Calculated properties

Task: estimate the DFT-PBEsol result for Mn substituting for Cu in Cu2O in Pn-3m (1 in 16).
Answer: lattice parameter a 4.246 Å, doped-site bond distance d$_{avg}$, averaged over the 2 nearest neighbours 1.877 Å and relative change in mean atomic volume 0.901 %

Task: estimate the DFT-PBEsol result for the (11$\bar{2}$0) facet of R8 Sn in R$\bar{3}$ (H-terminated 12.7 Å slab).
Answer: slab thickness between the outermost non-H nuclei 11.23 Å and d$_{min}$ (non-H atoms only) 2.809 Å

Task: estimate the MACE-MPA-0 (machine-learned potential) result for the (11$\bar{2}$0) facet of ILa$_{2}$Ni$_{2}$ in P$\bar{6}$m2 (8.1 Å thick film).
Answer: surface formation energy 0.68 J/m2

Task: estimate the DFT-PBEsol result for the (100) facet of CHf$_{4}$P$_{4}$ in I4/mmm (6.8 Å thick film).
Answer: average nearest-neighbor distance 2.387 Å, z$_{max}$ − z$_{min}$ of the slab's atomic positions 5.035 Å and shortest nearest-neighbor distance 2.079 Å

Task: estimate the PET-OMat-S (machine-learned potential) result for the (100) facet of CaNi$_{2}$Si$_{2}$ in I4/mmm (4.0 Å thick film).
Answer: surface formation energy 1.28 J/m2

Task: estimate the DFT-PBE result for GeHfO$_{8}$SiSn in C2 (remark: doubtful: it includes the strain energy of another functional's geometry).
Answer: formation energy per atom -2.09 eV per atom

Task: estimate the DFT-PBEsol result for the (11-20) surface of wurtzite ZnTe in P63mc (8.6 Å film).
Answer: surface formation energy 0.29 J/m2
Measurements on ZnTe (F-43m) find a surface energy of 0.56 J/m² ((110) face, fracture energy, fracture experiments).

Q: What does AM05 give for chlorine incorporated on the selenium sublattice (Cl$_{Se}$) in MnSe in C2/m (+2% biaxial strain in the (11$\bar{2}$0) plane, 1/18 doping) (remark: doubtful)?
A: The total magnetization of the cell is 0.002 μ_B and the maximum local spin moment is 4.075 μ_B.

Q: What does PET-OMat-S (machine-learned potential) give for AuHf$_{3}$TiZn in Cm?
A: The G$_{VRH}$ is 49.98 GPa, the VRH-averaged elastic modulus E is 130.9 GPa, the maximum zone-centre phonon frequency ω$_{max}$ of the modelled cell is 238.0 cm^-1 and the excess enthalpy over a mechanical mixture of C2/m Hf$_{4}$AuZn and C2/m Ti$_{4}$AuZn is 9.621 meV atom⁻¹.

Task: estimate the DFT (LDA) result for a sheet of WO2 in P63/mmc (3 layers).
Answer: electron affinity 5.34 eV

Task: estimate the DFT-PBEsol result for Mn substituting for Mo in TaMoN2 in P-3m1 (1 in 9).
Answer: lattice parameter a 2.871 Å, unit-cell parameter c 5.706 Å, doped-site bond distance d$_{avg}$, averaged over the 6 nearest neighbours 2.176 Å and relative change in mean atomic volume -0.257 %

Task: estimate the PET-MAD-S 1.6 (machine-learned potential) result for AlF$_{5}$K$_{2}$ in P4/mmm.
Answer: elastic stiffness c44 15.84 GPa, ν$_{H}$ 0.243, v$_{L}$ (polycrystal) 5.050 km/s, polycrystalline shear wave velocity 2.944 km/s and Debye temperature derived from elastic moduli 385.6 K

Task: estimate the DFT-PBE result for the (010) surface of TiNbO4 in Cmmm (6.8 Å film).
Answer: vacuum work function 4.31 eV

Q: What does DFT-r2SCAN give for a neutral boron vacancy (V$_{B}$) in B$_{2}$Ru$_{2}$Th in Fddd (30-atom supercell)?
A: The density of states N(E) averaged over approximately E$_{F}$ ± 0.4 eV is 0.377 states/eV per atom.

Task: estimate the r2SCANh result for a neutral oxygen interstitial defect (O$_{i}$) in hexagonal Cl$_{3}$La in P6$_{3}$/m (24-atom supercell).
Answer: computed max. energy gap near E$_{F}$ 4.773 eV and computed energy of the lowest unoccupied state relative to the highest occupied state 4.773 eV
Measurements on undoped Cl3La (P63/m) find a band gap of 7.0 eV.

Task: estimate the DFT (LDA) result for a 2D slab of MoTe$_{2}$ in P2$_{1}$/m (1L).
Answer: density of states N(E) averaged over approximately E$_{F}$ ± 0.2 eV 0.267 states/eV per atom

Q: What does DFT-PBEsol give for the (11$\bar{2}$0) facet of BGaSb$_{2}$ in R3m (8.0 Å thick film)?
A: The E$_{vac}$ − E$_{VBM}$ is 4.67 eV.

Q: What does PET-OMAD-S+D3(BJ) (machine-learned potential) give for Mg3SSeTe in No. 156?
A: The atomic volume is 26.1 Å³ per atom.

Task: estimate the DFT-r2SCAN result for the (110) facet of Heusler Co$_{2}$SnTi in Fm$\bar{3}$m (8.5 Å thick film) (remark: doubtful: it includes the strain energy of another functional's geometry).
Answer: surface formation energy 2.01 J/m2

Task: estimate the MACE-MPA-0+D3(BJ) (machine-learned potential) result for C$_{2}$SiTi in P3m1.
Answer: formation energy per atom -0.16 eV per atom

Task: estimate the DFT-PBEsol result for a gallium-for-cadmium substitution (site 6 of 6) in Cd3SSeTe in P3m1, no. 156 (1 in 18).
Answer: substitution energy E$_{sub}$ 0.83 eV

Q: What does DFT (LDA) give for boron incorporated on the silicon sublattice (B$_{Si}$) in ordered Hf$_{1.5}$Ti$_{0.5}$SiC$_{3}$ in P31m (1-in-6 replacement)?
A: The computed energy of the lowest unoccupied state relative to the highest occupied state is 0.000 eV.

Q: What does DFT-r2SCAN give for a neutral scandium vacancy (V$_{Sc}$) (site 2 of 3) in ordered Sc$_{0.5}$In$_{0.5}$N in Pm (24-atom supercell)?
A: The total magnetization of the cell is 2.976 μ_B and the maximum local spin moment is 0.337 μ_B.

Q: What does DFT (LDA) give for a neutral Si-on-Ge antisite (site 2 of 5) in Ge5Si11 in Pm (32-atom cell, Ge-rich) (remark: doubtful: it includes the strain energy of another functional's geometry)?
A: The ΔE$_{f}$ is -0.02 eV.